Simulation summary

1. LiNi2IrO6 (R3): r²SCAN bulk modulus 147 GPa
2. Bi2Fe2O7 (Ima2): r²SCAN bulk modulus 115 GPa
3. BeAl2O4 (Pnma): r²SCAN bulk modulus 237 GPa [measured: bulk modulus 242 GPa (high-pressure X-ray diffraction)]
4. ScZr8Co9Ni3Sn9 (P31m): PBEsol bulk modulus 147 GPa
5. Be4Mo2CN4 (R3m): r²SCAN bulk modulus 271 GPa
6. Mn3Fe8O16 (Ama2): r2SCAN+U bulk modulus 171 GPa
7. C5N (R-3c): r2SCAN+rVV10 bulk modulus 118 GPa
8. CoPd5ZnS2 (I-4m2): r²SCAN bulk modulus 121 GPa
9. NaAg2Fe5S9 (P21): r²SCAN bulk modulus 38 GPa
10. Rb2TlGaS4 (I-42m): r²SCAN bulk modulus 27 GPa
11. LaAlO3 (C2/c): r²SCAN bulk modulus 120 GPa [measured: LaAlO3 (R-3c): bulk modulus 190 GPa]
12. Ti2V5Al (P4/mmm): r²SCAN bulk modulus 132 GPa
13. ordered Cd0.5Zn0.5Te (I-42d): r2SCAN+rVV10 bulk modulus 47 GPa
14. Y2Cr2C3 (C2/m): r²SCAN bulk modulus 131 GPa
15. ordered CuIn0.5Ga0.5S2 (I-4): r²SCAN bulk modulus 79 GPa
16. hexagonal antiperovskite Ba3SbN (P63/mmc): r²SCAN bulk modulus 29 GPa